Simulation summary

| compound | symmetry | case | functional | remark | result | experiment |
|---|---|---|---|---|---|---|
| tetragonal PbO | - | two-dimensional structure, 2 layers | rev-vdW-DF2 | - | ionization potential (IP) 4.52 eV | - |
| α-Al2O3(0001) | R-3c | 8.7 Å film | DFT (PBE) | - | surface energy γ 1.59 J m-2 | Al2O3 (R-3c): mean surface energy = 1 J/m² (from equilibrium with liquid nickel, sessile drop) |
| SiS2(001) | Pa-3 | 8.5 Å film | hybrid DFT (HSE06) | doubtful: the cells may differ in a second way, such as a distortion that only some of them made, so their differences needn't come from the stated change | theoretical energy gap 2.30 eV | - |
| In2GaSe3 | Cm | - | PBE+D3(BJ) | - | conduction-band effective mass 0.08 m_e | - |
| 2H-SiC(10-10) | - | 5.3 Å film, hydrogen-capped | DFT (LDA) | - | E_vac − E_CBM 1.98 eV | - |
| Cu5Zn2 | C2/m | - | PET-OMat-S (machine-learned potential) | - | B_0 124 GPa | - |
| GaAs | - | - | HSE06@PBE | - | theoretical direct gap E_g,dir 1.127 eV | band gap = 1.42 eV (zincblende, 297 K, earlier measurement quoted from literature) |
| RbC2N3(010) | Pbcm | 9.8 Å film | HSE06@PBE | - | ionization potential (IP) 6.96 eV | - |